Simulation summary

| crystal | space group | functional | remark | result | experimental value |
|---|---|---|---|---|---|
| MgAl2TiO6 | #146 | r2SCAN meta-GGA | - | clamped-ion dielectric permittivity ε(∞) 3.88; ionic dielectric constant ε_ion 10.3; refraction index 1.97; linear birefringence 0.071; sub-gap reflectivity R 0.106; electronic polarizability volume 10.8 Å³ per formula unit | - |
| ZnO | #156 | r2SCAN meta-GGA | - | clamped-ion dielectric permittivity ε(∞) 4.46; ionic dielectric constant ε_ion 4.74; refraction index 2.11; linear birefringence 0.005; sub-gap reflectivity R 0.128; electronic polarizability volume 3.02 Å³ per formula unit | ZnO (2H, P63mc): electronic permittivity 3.72; ZnO (hexagonal, P63mc): size of the birefringence 0.016 (at 589 nm); ZnO (zincite, P63mc): refractive index 2.008 (at 589 nm) |
| rock-salt BaS | - | r²SCAN and r²SCAN+rVV10 | - | clamped-ion dielectric permittivity ε(∞) 4.41; ionic dielectric constant ε_ion 8.20; refraction index 2.10; linear birefringence 0.000; sub-gap reflectivity R 0.126; electronic polarizability volume 8.29 Å³ per formula unit | electronic permittivity 4.64 (rock-salt), refractive index 2.155 (B1, rock salt, at 589 nm) |
| Cs2S2 | #71 | HSE06 hybrid DFT | - | clamped-ion dielectric permittivity ε(∞) 2.90; refraction index 1.70; linear birefringence 0.081; sub-gap reflectivity R 0.068; electronic polarizability volume 15.3 Å³ per formula unit | - |
| TiGeO4 | #119 | r2SCAN meta-GGA | - | clamped-ion dielectric permittivity ε(∞) 4.86; ionic dielectric constant ε_ion 11.5; refraction index 2.20; linear birefringence 0.024; sub-gap reflectivity R 0.141; electronic polarizability volume 8.84 Å³ per formula unit | - |
| CaB2C2 | I4/mcm | HSE06 hybrid DFT | - | clamped-ion dielectric permittivity ε(∞) 10.7; refraction index 3.27; linear birefringence 0.812; sub-gap reflectivity R 0.282; electronic polarizability volume 9.62 Å³ per formula unit | - |
| CaH2P2O7 | #15 | r2SCAN meta-GGA | - | clamped-ion dielectric permittivity ε(∞) 2.41; ionic dielectric constant ε_ion 3.53; refraction index 1.55; linear birefringence 0.082; sub-gap reflectivity R 0.047; electronic polarizability volume 10.9 Å³ per formula unit | CaH2P2O7 (phase not stated): refractive index 1.578 (at 589 nm, in the basal plane) |
| Nd2Cu2O5 | #55 | HSE06 hybrid DFT | - | clamped-ion dielectric permittivity ε(∞) 5.24; refraction index 2.29; linear birefringence 0.120; sub-gap reflectivity R 0.153; electronic polarizability volume 15.0 Å³ per formula unit | - |
| Li3Ta7O19 | #176 | r2SCAN meta-GGA | has imaginary modes | clamped-ion dielectric permittivity ε(∞) 4.96; refraction index 2.23; linear birefringence 0.040; sub-gap reflectivity R 0.145; electronic polarizability volume 45.7 Å³ per formula unit; highest polar LO phonon frequency 999 1/cm | - |
| 2H delafossite CuAlO2 | - | HSE06 hybrid DFT | - | clamped-ion dielectric permittivity ε(∞) 4.58; refraction index 2.14; linear birefringence 0.263; sub-gap reflectivity R 0.132; electronic polarizability volume 5.14 Å³ per formula unit | CuAlO2 (R-3m): electronic permittivity 3.6 (single crystal, along c, refractive index from interference fringes) |
| Li6O(PO4)Br | F-43m | r2SCAN meta-GGA | - | clamped-ion dielectric permittivity ε(∞) 2.73; ionic dielectric constant ε_ion 6.63; refraction index 1.65; linear birefringence 0.000; sub-gap reflectivity R 0.061; electronic polarizability volume 12.4 Å³ per formula unit | - |
| NiGeS | #29 | r2SCAN meta-GGA | - | clamped-ion dielectric permittivity ε(∞) 25.4; ionic dielectric constant ε_ion 8.05; refraction index 5.04; linear birefringence 0.128; sub-gap reflectivity R 0.447; electronic polarizability volume 9.44 Å³ per formula unit | - |
| Sr2VO4 | #14 | r²SCAN+U and HSE06 | - | clamped-ion dielectric permittivity ε(∞) 3.51; ionic dielectric constant ε_ion 10.9; refraction index 1.87; linear birefringence 0.057; sub-gap reflectivity R 0.092; electronic polarizability volume 11.5 Å³ per formula unit | Sr2VO4 (tetragonal K2NiF4-type, I4/mmm): electronic permittivity 5.93 (ceramic, 13 K, infrared reflectivity) |
| tetragonal BiCoO3 | - | HSE06 hybrid DFT | - | clamped-ion dielectric permittivity ε(∞) 5.84; refraction index 2.42; linear birefringence 0.065; sub-gap reflectivity R 0.172; electronic polarizability volume 9.73 Å³ per formula unit | - |
| antifluorite Mg2Ge | - | r2SCAN meta-GGA | - | clamped-ion dielectric permittivity ε(∞) 13.0; ionic dielectric constant ε_ion 6.60; refraction index 3.61; linear birefringence 0.000; sub-gap reflectivity R 0.321; electronic polarizability volume 12.3 Å³ per formula unit | electronic permittivity 13.9, refractive index 3.9 (at 550 nm, approximate value) |
| NASICON-type BaTi4(PO4)6 | - | r2SCAN meta-GGA | - | clamped-ion dielectric permittivity ε(∞) 3.59; ionic dielectric constant ε_ion 11.5; refraction index 1.90; linear birefringence 0.027; sub-gap reflectivity R 0.096; electronic polarizability volume 51.2 Å³ per formula unit | - |